In₃P₂As (space group C222, No. 21), +0.5% uniaxial strain along [010] | DFT-PBE (remark: doubtful: the gap is so narrow that the bands may be crossed or inverted) | theoretical direct band gap 0.069 eV
h-BN, -2.25% biaxial strain in the (0001) plane | PBE0 | theoretical direct band gap 5.761 eV [measured: BN (hexagonal (layered), P63/mmc): smallest direct gap = 6.42 eV (film, 300 K, photocurrent excitation spectroscopy)]
Mg₂Cd₃ZnTe₆ (space group C222, No. 21) | DFT-r2SCAN | theoretical direct band gap 1.802 eV
γ-Si₃N₄ (space group Fd3̄m, No. 227), at 1.5 GPa | DFT-PBEsol | theoretical direct band gap 3.329 eV [measured: Si3N4 (cubic spinel, Fd-3m) at ambient pressure: band gap = 4.8 eV (powder, soft X-ray absorption and emission spectroscopy)]
Ga3PAs2 (space group P3m1), P3m1 order with 33% unlike pairs | HSE06@PBE | theoretical direct band gap 1.448 eV
BaPbZr₂O₆ (space group I4mm, No. 107) | DFT-HSE06 | theoretical direct band gap 4.961 eV
Pb₅SSe₂Te₂ (space group R3m, No. 160) | DFT-HSE06 | theoretical direct band gap 0.767 eV
ZrS₂, 2D slab, +0.75% uniaxial strain along a shortest lattice vector | WC | theoretical direct band gap 1.534 eV
Mn₂P₂S₃Se₃ (space group R3, No. 146) | rev-vdW-DF2 | theoretical direct band gap 0.974 eV
Li₃Bi (space group P6₃/mmc, No. 194), +0.8% uniaxial strain along [11-20] | WC | theoretical direct band gap 0.859 eV
TiO2 (space group P42/nmc), on the lattice of HfO2 | DFT (LDA) | theoretical direct band gap 2.007 eV [measured: unstrained TiO2 (anatase, I41/amd): smallest direct gap = 3.98 eV (experiment quoted from earlier work)]
In₂Ag₄Cl₅Br (space group P3m1, No. 156) | HSE06@PBE | theoretical direct band gap 2.919 eV
chalcopyrite CuGaSe₂ (space group I4̄2d, No. 122), -0.5% uniaxial strain along [110] | HSEsol | theoretical direct band gap 1.277 eV [measured: unstrained CuGaSe2 (chalcopyrite, I-42d): band gap = 1.68 eV]
SiO₂ (space group Ima2, No. 46) | DFT-r2SCAN | theoretical direct band gap 6.609 eV [measured: SiO2 (P42/mnm): optical gap = 8.75 eV (single crystal, 290 K, optical absorption threshold)]
Ba₂SnTiO₆ (space group Fm3̄m, No. 225) | DFT-HSE06 | theoretical direct band gap 4.500 eV
MoS₂, 2D slab, +1.2% biaxial strain in its plane | HSE06@PBE | theoretical direct band gap 2.000 eV
Ca₂NBr (space group R3̄m, No. 166) | GLLB-SC | theoretical direct band gap 4.887 eV
ordered Sn₀.₁₂₅Si₀.₈₇₅ (space group P4̄3m, No. 215), +1% uniaxial strain along [110] | GLLB-SC | theoretical direct band gap 0.429 eV
defect chalcopyrite HgGa₂Se₄ | HSE06@PBE | theoretical direct band gap 1.790 eV [measured: smallest direct gap = 1.95 eV (thiogallate, 300 K, optical)]
GeTiO₄ (space group Cmmm, No. 65), on the lattice of GeSiO4 | DFT (LDA) | theoretical direct band gap 1.453 eV
MgCd2ZnTe4 (space group Cm), +1% uniaxial strain along [001], other dimensions held | DFT (LDA) | theoretical direct band gap 0.819 eV
Ag3SnP7 (space group P21/m) | HSE06@PBE | theoretical direct band gap 1.294 eV
ordered Cd₀.₅Zn₀.₅Te (space group R3m, No. 160), +2.4% shear strain between [1-100] and [0001] | DFT-PBE | theoretical direct band gap 0.570 eV
CaPbPt₃O₈ (space group R3m, No. 160) | HSE06@PBE | theoretical direct band gap 2.047 eV
MoSeTe (space group P6̄m2, No. 187), +3.6% biaxial strain in the (0001) plane, other dimensions held | HSE06@PBE (remark: doubtful: the step to a band edge, which was taken from another method's bands, may not hold here) | theoretical direct band gap 0.786 eV
AlI₃, 2D slab | HSE06+D3(BJ) | theoretical direct band gap 3.356 eV
Mg3Zn5O8 (space group P3m1) | DFT-PBE | theoretical direct band gap 1.318 eV
2H-ScCuO₂ (space group P6₃/mmc, No. 194), +0.8% biaxial strain in the (0001) plane | DFT-PBE | theoretical direct band gap 2.396 eV [measured: unstrained ScCuO2 (3-layer polytype, R-3m): optical gap = 3.88 eV (powder, UV-vis absorption spectra)]
SnS₂ (space group Fd3̄m, No. 227) | HSE06@PBE | theoretical direct band gap 2.104 eV [measured: SnS2 (CdI2 type (C6), P-3m1): smallest direct gap = 2.88 eV (direct transition, optical absorption)]
wurtzite SiGe (space group P63mc) | HSE06@PBE | theoretical direct band gap 1.037 eV
wurtzite ZnSe (space group P63mc) | r2SCAN+rVV10 | theoretical direct band gap 1.906 eV [measured: band gap = 2.83 eV (wurtzite)]
HfZrSe4, sheet | DFT-r2SCAN | theoretical direct band gap 0.743 eV